Calculated properties

LuOH in F-43m by GGA-PBEsol → effective mass of electrons 0.56 mₑ
TeI4 in I41/amd, +1.5% uniaxial strain along [001] by r²SCAN+D3(BJ) → cell parameter a 16.93 Å, c-axis length 12.03 Å, volumetric mass density 4.899 g/cm^3, average nearest-neighbor distance ⟨d_NN⟩ 2.870 Å, shortest center-to-vertex distance in the Te coordination polyhedron 2.774 Å, longest Te bond length in the first coordination shell 2.787 Å; vs experiment: unstrained TeI4 (tetragonal, I41/amd): a = 16.12, c = 11.2 Å (X-ray diffraction), density 5.7 g/cm³
NbS2 in R-3m, -3% uniaxial strain along [11-20], other dimensions held by r²SCAN+D3(BJ) → average nearest-neighbor distance ⟨d_NN⟩ 2.459 Å, shortest center-to-vertex distance in the S coordination polyhedron 2.459 Å, longest S bond length in the first coordination shell 2.470 Å
TaSrNO2 in P4mm by WC → computed E_g^dir 0.981 eV; vs experiment: TaSrNO2 (alloy, I4/mcm): band gap 2.11 eV
Cr2Ti2HfN5 in R3m, R3m order with 30% unlike pairs by GGA-PBEsol (remark: not the ground state) → DOS near E_F (about ±0.4 eV) 0.410 states/eV per atom, spin polarization near the Fermi level 5.11 %, largest local spin magnetic moment μ_spin 2.188 μ_B, energy relative to the R-3m ordering 12.05 meV atom⁻¹
MnNaSi2O6 in C2/c, spins alternating (001) planes by HSE → net magnetic moment μ 0.00 μB per atom
Pt2Hf3S7Se3 in P3m1 by PET-MAD-S 1.6+D3(BJ) (machine-learned potential) → elastic constant C44 14.14 GPa, Poisson's ratio (Hill) 0.221
Lu2O3 in Cmcm by PET-MAD-S 1.6+D3(BJ) (machine-learned potential) → V/N 12.4 A^3/atom; vs experiment: Lu2O3 (I213): volume 13.94 Å³/atom (diffraction)
Ga3In2P4As in Cm, at 6 GPa by vdW-DF-cx → m_h* (harmonic average over directions) 0.198 mₑ
AlGa4In2P7 in R3m, at 3 GPa by HSE → V/N 21.1 A^3/atom
Ta3TiC2 in C2/m by PET-MAD-S 1.6 (machine-learned potential) → shear modulus (VRH average) 116.0 GPa, Hill Young's modulus E_H 296.0 GPa, Poisson's ratio (Hill) 0.276, polycrystalline longitudinal sound velocity 5.483 km s⁻¹, S-wave velocity of the polycrystalline material 3.049 km s⁻¹, Debye temperature derived from elastic moduli 423.1 K
Mg2BaO3 in Immm by HSE → effective mass of electrons 0.53 mₑ
MoCr2WHf2 in C2/m by r²SCAN → volumetric mass density 12.57 g/cm^3, average nearest-neighbor distance ⟨d_NN⟩ 2.711 Å, cell parameter a 8.950 Å, b-axis length 5.115 Å, c-axis length 5.273 Å, interaxial angle β in the conventional cell 125.8 °
TiCr2CdO6 in R3 by GGA-PBEsol → K_0 201 GPa
ZnIn4P4Se in R3m, on the lattice of ZnIn4P4S by r²SCAN → effective mass of electrons 0.09 mₑ
BiGd2O2 in I4/mmm, +3% shear strain between [100] and [001] by HSE → net magnetic moment μ 2.80 μB per atom